Computed values

Task: estimate the PBE+D3(BJ) result for CdCl2-type NiCl2 (R-3m).
Answer: lattice parameter along the a axis 3.449 Å, lattice constant c 17.08 Å, ρ 3.670 g/cm3, avg. NN distance rNN 2.383 Å, minimum distance from Cl to its nearest neighbors 2.383 Å and longest Cl bond length in the first coordination shell 2.383 Å
In the lab, it shows a = 3.47 Å and a density of 3.55 g/cm³.

Task: estimate the HSE06 hybrid DFT result for monoclinic FePS₃ (C2/m) (+1.2% biaxial strain in the (001) plane) (remark: not the ground state).
Answer: calculated bandgap energy 2.67 eV

Q: What does HSE06 hybrid DFT give for an atomically thin sheet of TiTe₂ (remark: doubtful: this k-mesh is coarse for a metal)?
A: The electron work function is 4.79 eV.

Q: What does MACE-MPA-0 (machine-learned potential) give for orthorhombic Ba₂CoSe₂O₆Cl₂ (Pnnm)?
A: The cell volume per atom is 18.7 A^3/atom.
In the lab, Ba2CoSe2O6Cl2 (Pnnm) shows a volume of 17.72 Å³/atom (293 K, diffraction).